Simulation summary

formula  symmetry  system  theory  remark  highest zone-center phonon [cm-1]  observed
D022 TaAl3  I4/mmm  +2% uniaxial strain along [110]  PET-OMat-S (machine-learned potential)  without LO-TO splitting  355  -
calcite-type VBO3  -  -  MACE-MPA-0 (machine-learned potential)  without LO-TO splitting  1042  -
As  -  sheet  DFT-LDA  without LO-TO splitting  321  -
tetragonal PbTiO3  #99  -  DFT (PBEsol)  without LO-TO splitting  653  highest zone-centre phonon 794 cm⁻¹ (tetragonal, single crystal, A1(LO3) mode, Raman)
ZnCo2Ge  Fm-3m  -  SevenNet-0 (machine-learned potential)  without LO-TO splitting  207  -
La2ScAlO6  #123  -  PET-OMat-S (machine-learned potential)  without LO-TO splitting  725  -
Sn3GeO8  Cmmm  -  DFT (PBEsol)  without LO-TO splitting  755  -
Na8Al3InPb4  P-6m2  -  PET-MAD-S 1.6 (machine-learned potential)  without LO-TO splitting  188  -
LaY  #187  at 8 GPa  DFT (PBE)  without LO-TO splitting  131  -
PbHgSe2  #156  -  DFT-LDA  without LO-TO splitting  179  -
SnSe  #129  -  DFT-LDA  without LO-TO splitting  134  -
rock-salt PbS  -  -  DFT (PBE)  without LO-TO splitting  36  highest zone-centre phonon 65.04 cm⁻¹ (300 K, zone-centre TO phonon)
ZrMo2Cr  #10  -  SevenNet-0 (machine-learned potential)  doubtful: it relaxed to a cell whose proportions differ from the given one's by over 8%; without LO-TO splitting  241  -
Sb2O2BrI  #99  -  PBE+D3(BJ)  without LO-TO splitting  450  -
Mn6InGaC2  #123  -  MACE-MPA-0 (machine-learned potential)  without LO-TO splitting  582  -
KSe  P-62m  -  DFT (PBEsol)  without LO-TO splitting  261  -